Calculated properties

According to r2SCAN meta-GGA, Ti in Fm-3m has a cell volume per atom of 17 Å^3/atom. Experimentally, Ti (P63/mmc) has a volume of 17.66 Å³/atom (diffraction).
According to DFT (PBEsol), tetragonal Ca₃BN₃ in P4/mmm ((001) biaxial strain, ε = -2.4%) has an incompressibility of 101 GPa.
At the DFT-LDA level, cubic ordered Rb₀.₇₅Na₀.₂₅Br in Pm3̄m shows a heat of formation of -1.9 eV/atom.
At the r2SCAN meta-GGA level, CsCl-type MgAg ((001) biaxial strain, ε = +1.5%) (remark: doubtful: the k-mesh, or the interpolation on it, may be too coarse) shows an electron-phonon resistivity at 300 K of 4 μΩ cm. In the lab, unstrained MgAg (Pm-3m) shows a resistivity of 4.873 μΩ cm.
According to DFT (PBEsol), 3C-SiC in F-43m (+1.5% uniaxial strain along [111]) has an incompressibility of 212 GPa. In the lab, unstrained SiC (β (cubic), F-43m) shows a bulk modulus of 224 GPa.
According to DFT (PBEsol), In in I4/mmm has a density of states within about 0.2 eV of the Fermi energy of 0.449 states/eV per atom, an avg. Fermi velocity vF of 15.10 10⁵ m/s, a single-crystal elastic constant C11 of 52.82 GPa, a single-crystal elastic constant C12 of 38.69 GPa, a single-crystal elastic constant C13 of 42.18 GPa and a single-crystal elastic constant C33 of 48.87 GPa. As measured, it has a C11 of 45.35 GPa (tetragonal, single crystal, 300 K, adiabatic), a C12 of 40 GPa (single crystal), a C13 of 41.1 GPa (bct, single crystal, 300 K) and a C33 of 45.15 GPa (tetragonal, single crystal, 300 K, adiabatic).
According to DFT (PBE), rock-salt PbSe in Fm3̄m ((111) biaxial strain, ε = -1%) has a cell volume per atom of 30 Å^3/atom. When unstrained PbSe (Fm-3m) is measured, the volume is 28.71 Å³/atom (diffraction).
At the PET-MAD-S 1.6 (machine-learned potential) level, trigonal ScGaAlN₃ in P3m1 shows a lowest ω_opt(Γ) (< 0 if imaginary) of 140.0 1/cm, an orientation-averaged phonon thermal conductivity at room temperature of 10.19 W m-1 K-1, an in-plane (⊥ c) lattice thermal conductivity at room temperature of 10.54 W m-1 K-1, a lattice contribution to the c-axis thermal conductivity at room temperature of 9.467 W m-1 K-1 and a lattice thermal conductivity (κxx + κyy + κzz)/3 at room temperature with one isotope per element of 10.23 W m-1 K-1.
According to optB88-vdW, trigonal AuCuAl₂ in P3m1 has an avg. Fermi velocity vF of 8.662 10⁵ m/s.
According to PET-MAD-S 1.6 (machine-learned potential), rutile-type ZnF₂ (at 9 GPa) has a cell volume per atom of 11 Å^3/atom. In the lab, ZnF2 (P42/mnm) at ambient pressure shows a volume of 11.55 Å³/atom (diffraction).
According to DFT (PBEsol), body-centered cubic Ta ((001) biaxial strain, ε = +2%) has a density of states within about 0.2 eV of the Fermi energy of 1.351 states/eV per atom, an avg. Fermi velocity vF of 5.870 10⁵ m/s, a directionally averaged bare plasma frequency of 8.878 eV, an intraband plasma energy for polarisation parallel to the basal plane of 8.697 eV, a c-axis unscreened plasma energy of 9.229 eV and a directionally averaged resistivity–mean free path product of 4.207 10⁻¹⁶ Ω m². Experimentally, unstrained Ta (Im-3m) has a plasma energy of 6.2 eV.
At the DFT (PBEsol) level, rhombohedral ordered Mg₀.₅Zn₀.₅Se in R3̄m (-2.4% uniaxial deformation along [0001]) shows a unit-cell parameter a of 3.816 angstrom, a c of 18.14 angstrom, a density of 5.393 g cm⁻³, an average nearest-neighbour interatomic distance of 2.655 angstrom, a minimum first-shell distance around Mg of 2.707 angstrom and a distance from magnesium to the furthest atom in its first coordination sphere of 2.707 angstrom.
At the DFT (PBEsol) level, Heusler TiCu₂In in Fm3̄m shows a single-crystal elastic constant C44 of 92.84 GPa, a Poisson's ratio (Hill) of 0.332, a speed of sound (longitudinal, polycrystalline) of 5.039 km/s, an isotropic aggregate VS of 2.530 km/s and a Debye temperature derived from elastic moduli of 346.0 K.
At the WC level, perovskite KMgF₃ in Pm3̄m ((001) biaxial strain, ε = +2.4%) shows a cell volume per atom of 13 Å^3/atom. When unstrained KMgF3 (Pm-3m) is measured, the volume is 12.70 Å³/atom (diffraction).
At the DFT (PBEsol) level, trigonal YGaN₂ in P3m1 shows a single-crystal elastic constant C33 of 180.8 GPa, a single-crystal elastic constant C44 of 29.79 GPa, a Poisson's ratio (Hill) of 0.368, a speed of sound (longitudinal, polycrystalline) of 5.798 km/s, an isotropic aggregate VS of 2.649 km/s and a Debye temperature derived from elastic moduli of 363.6 K.
According to DFT (PBEsol), cubic ZnIn₂ in Fm3̄m (remark: doubtful) has an avg. Fermi velocity vF of 13.77 10⁵ m/s.
At the DFT (PBEsol) level, zinc-blende BP in F-43m (+1% uniaxial strain along [111]) shows a theoretical electronic band gap of 1.1 eV. In the lab, unstrained BP (F-43m) shows a band gap of 2.0 eV (300 K).
According to DFT (PBEsol), AlBN2 in P-4m2 has a density of 3.386 g cm⁻³, an average nearest-neighbour interatomic distance of 1.693 angstrom, a B–neighbour distance averaged over the 4 closest atoms of 1.643 angstrom and an Al–neighbour distance averaged over the 4 closest atoms of 1.843 angstrom.
According to HSE06 hybrid DFT, trigonal ordered Sc₀.₅Al₀.₅N in P3m1 ((0001) biaxial strain, ε = +2.4%) has a theoretical electronic band gap of 4.0 eV.
According to PBE+SOC, rhombohedral Sb in R3̄m (at 2 GPa) has a cell volume per atom of 30 Å^3/atom. Experimentally, Sb (R-3m) at ambient pressure has a volume of 30.21 Å³/atom (299 K, diffraction).
At the r2SCAN meta-GGA level, rhombohedral TaVMoC₂ in R3m shows a cell volume per atom of 11 Å^3/atom.
According to DFT (PBEsol), cubic ZnTe (at 1.5 GPa) has a Poisson's ratio (Hill) of 0.313, a speed of sound (longitudinal, polycrystalline) of 3.919 km/s, an isotropic aggregate VS of 2.044 km/s and a Debye temperature derived from elastic moduli of 226.4 K. In experiments on ZnTe (F-43m) at ambient pressure, the Poisson's ratio is 0.3 (isotropic average of measured elastic constants), the longitudinal speed of sound is 3.8 km/s (298 K) and the Debye temperature is 220 K (from elastic constants, from measured elastic constants).
According to DFT (PBEsol), tetragonal MoIrCo₂ in P4/mmm has a heat of formation of -0.1 eV/atom.
According to DFT (PBEsol), A15 Mo₃Si (remark: without LO-TO splitting) has a highest-frequency Γ mode without LO–TO splitting of 339 1/cm.